Simulation summary

| Compound | Space group | Method | Calculated band gap [eV] | experiment |
|---|---|---|---|---|
| Ba3C6F5 | #156 | DFT (r2SCAN) | 0.00 | - |
| Cs4SnBr6 (cesium tin bromide) | #167 | DFT (r2SCAN) | 3.64 | - |
| TlCuZrSe3 (thallium copper zirconium selenide) | #63 | hybrid DFT (HSE06) | 1.04 | - |
| Li2Y2MgZr3N7 | #160 | DFT (r2SCAN) | 0.00 | - |
| BaY4Si3O13 | #173 | hybrid DFT (HSE06) | 6.24 | - |
| Cs2Si2O3Se2 | #215 | hybrid DFT (HSE06) | 4.32 | - |
| Mn2Ru(CN)6 | P-31m | DFT (r2SCAN) | 3.10 | - |
| ZnGa2GeN4 | Cmc21 | G0W0 with spin-orbit coupling | 3.11 | ZnGa2GeN4 (alloy, P63mc): band gap = 3.02 eV |
| Sr4Ca2V5MoO18 | #123 | DFT (r2SCAN) | 0.00 | - |
| Ca2HBr2F | #115 | hybrid DFT (HSE06) | 5.39 | - |
| ZnBeO2 (zinc beryllium oxide) | #122 | DD-RSH-CAM with spin-orbit coupling | 6.33 | - |
| IrTaO4 (iridium tantalum oxide) | #109 | r²SCANh | 2.22 | - |